DFT results

crystal; space group; case; theory; result; observed
Heusler FeCo2Ge; Fm-3m; Ga substituting for Fe, 1 in 8; PBEsol; "average DOS within approximately ±0.4 eV of the Fermi level 1.044 states/eV per atom; spin polarization near the Fermi level -64.07 %; total magnetization of the cell 40.12 Bohr magnetons; maximum local spin moment 2.844 Bohr magnetons"; -
orthorhombic dicalcium cuprate; Immm, orthorhombic; -; PBEsol+DMFT; computed E_gap 1.28 eV; band gap 1.7 eV (electron spectroscopy)